Simulation summary

According to GGA-PBEsol, WMoPtNi (Pmmm) (remark: without LO-TO splitting) has an ω$_{max}$(Γ) of 218 cm-1.
At the HSE06 hybrid DFT level, YV$_2$Ga$_2$ (I4/mmm) (under 10 GPa pressure) shows a volume of 16.1 Å^3/atom.
At the rVV10 level, InSbTeSSe (Pm) (remark: doubtful) shows a hole effective mass (harmonic mean over directions) of 0.473 m_e.
According to r2SCAN meta-GGA, CaMg$_2$As$_2$O$_8$ (P$\bar{3}$) (remark: doubtful) has a hole effective mass (harmonic mean over directions) of 7.960 m_e.
According to r2SCAN+D3(BJ), SrGeAs$_2$O$_8$ (C2/m) has a ΔH$_f$ of -1.91 eV per atom.
According to GGA-PBEsol, SrAu$_2$InSn (Imm2) has a θ$_D$ from elastic constants of 137.6 K.
According to MEAM (force field), V (Im$\bar{3}$m) (+1.5% [111] uniaxial strain) has a strain energy per atom of 1.206 meV/atom and a uniaxial stress (tension positive) of 1.853 GPa.
At the r2SCAN meta-GGA level, MgHgTe2 (P3m1) shows a hole effective mass (harmonic mean over directions) of 0.159 m_e.
At the r2SCAN meta-GGA level, Mg2AgGaS4 (I-42m) shows a hole effective mass (harmonic mean over directions) of 1.989 m_e.
At the r2SCAN meta-GGA level, IrB (Cmcm) shows a DOS near E$_F$ (about ±0.2 eV) of 0.112 states/eV per atom, an unscreened plasma energy averaged over polarisation directions of 3.689 eV, a mean ρ$_0$ × λ over crystal directions of 29.20 10⁻¹⁶ Ω m² and a relative energy vs. the P4/nmm polymorph of -44.75 meV/atom.
According to HSE03, AlBN2 (Pm) has a calculated lowest direct bandgap of 4.236 eV.
At the r2SCAN+SOC level, Ti$_4$C$_3$ (Cmmm) shows a volume of 11.5 Å^3/atom.
According to GGA-PBEsol, Ta$_2$CrIr (P4/mmm) (under 16 GPa pressure) (remark: without LO-TO splitting) has an ω$_{max}$(Γ) of 295 cm-1.
According to HSE06 hybrid DFT, NiCuAl (Cmcm) has a DOS near E$_F$ (about ±0.2 eV) of 0.214 states/eV per atom, a G$_{VRH}$ of 68.82 GPa, a Young's modulus E in the Hill approximation of 179.7 GPa, a ν$_{VRH}$ of 0.306, a polycrystalline longitudinal elastic wave velocity v$_l$ of 5.941 km s⁻¹ and a S-wave velocity of the polycrystalline material of 3.142 km s⁻¹.
According to DFT-LDA, BaPtH4 (Immm) has a hole effective mass (harmonic mean over directions) of 0.476 m_e.
According to r2SCAN meta-GGA, CsNaGe$_2$H$_6$ (Pm) has a ΔH$_f$ of -0.12 eV per atom.
At the SevenNet-l3i5 (machine-learned potential) level, Rb$_2$InLaS$_4$ (P2/m) (remark: without LO-TO splitting) shows an ω$_{max}$(Γ) of 259 cm-1.
According to HSE06 hybrid DFT, rhombohedral KNbO$_3$ (R3m) (+1.5% [1$\bar{1}$00] uniaxial strain) has a calculated energy band gap of 3.40 eV.
According to r2SCAN meta-GGA, Ca4Ni3PtGa2 (Cm) has a ρ of 5.639 g/cm3, an average nearest-neighbor distance of 2.648 Å, a unit-cell edge length a of 6.787 Å, a unit cell dimension b of 8.907 Å, a c lattice constant of 6.793 Å and a cell angle beta (conventional cell) of 105.8 °.
According to PET-OMAD-S (machine-learned potential), ordered Ga$_{0.8}$In$_{0.2}$As (I$\bar{4}$m2) has a G$_{VRH}$ of 33.08 GPa, a Young's modulus E in the Hill approximation of 84.00 GPa, a C11 of 110.9 GPa, a C12 of 24.31 GPa, a C13 of 46.39 GPa and a C33 of 90.95 GPa.
At the r2SCAN meta-GGA level, MoAu$_6$Al (P4/mmm) (remark: not the ground state) shows a volume of 17.3 Å^3/atom.
According to GGA-PBEsol, ordered Ge$_{0.25}$Si$_{0.75}$ (I$\bar{4}$2d) (remark: without LO-TO splitting) has an ω$_{max}$(Γ) of 492 cm-1. When Ge0.25Si0.75 (diamond-type random alloy, Fd-3m) is measured, the highest zone-centre phonon is 502 cm⁻¹ (film, 300 K, Raman scattering).
According to r2SCAN+rVV10, Ta$_2$NiAl$_3$ (P6$_3$/mmc) (under 5 GPa pressure) has a volume of 14.1 Å^3/atom.
At the GGA-PBEsol level, HfAgCuIn (F$\bar{4}$3m) (remark: without LO-TO splitting) shows an ω$_{max}$(Γ) of 154 cm-1.
At the r2SCAN meta-GGA level, La2Zn3Cd (P-6m2) shows a DOS near E$_F$ (about ±0.4 eV) of 0.854 states/eV per atom and a highest Γ-point phonon frequency of the simulation cell of 163.6 cm-1.
At the HISS level, L21 TiRu$_2$Ga (remark: without LO-TO splitting) shows an ω$_{max}$(Γ) of 237 cm-1.
At the PET-MAD-S 1.6 (machine-learned potential) level, hexagonal ZrO (P-62m) (+1.6% uniaxial strain along [1-100], other dimensions held) (remark: without LO-TO splitting) shows an ω$_{max}$(Γ) of 539 cm-1.
At the PET-MAD-S 1.6 (machine-learned potential) level, Cd4SSeTe2 (Pmm2) shows a ΔH$_f$ of -0.53 eV per atom.
According to r2SCAN meta-GGA, ordered Sn$_{0.2}$Ge$_{0.8}$ (Imma) has a maximum distance from Sn to its first-shell neighbors of 2.615 Å.
According to r2SCAN+D3(BJ), O1-NiO$_2$ has a volume of 9.8 Å^3/atom.
According to GFN1-xTB (tight binding), Pb3SnSe4 (R-3m) (-3% biaxial strain in the (0001) plane) has a strain energy per atom of 11.96 meV/atom and a ⟨σ$_∥$⟩ (tension positive) of -2.428 GPa.
According to r2SCANh, InN (F$\bar{4}$3m) (under 2.5 GPa pressure) has a calculated lowest direct bandgap of 0.538 eV. Experiment gives InN (zincblende, F-43m) at ambient pressure a band gap of 0.61 eV (direct).